First-principles data

[PET-OMAD-S (machine-learned potential)] CuPt-ordered In0.5Al0.5P [R3m, rhombohedral], -1.5% isotropic strain within the (0001) plane: volume = 22 Å³/atom
[SCAN] AlH2F [P4/mmm, tetragonal]: volume = 10 Å³/atom
[PBE+D3(BJ)] ZrSSe [P3m1]: volume = 23 Å³/atom
[PET-OMAD-S (machine-learned potential)] cubic perovskite CsGeCl3: volume = 28 Å³/atom
[PBE+D3(BJ)] HfPtS4 [P2/m], +0.8% uniaxial strain along [001]: volume = 20 Å³/atom
[DFT-PBE] 19H-SiC: volume = 10 Å³/atom; vs lab value: volume 10.34 Å³/atom (diffraction)
[PET-OMAD-S (machine-learned potential)] TaW [P2/m, monoclinic]: volume = 17 Å³/atom
[DFT (LDA)] HfSc2Fe [P4/mmm, tetragonal]: volume = 18 Å³/atom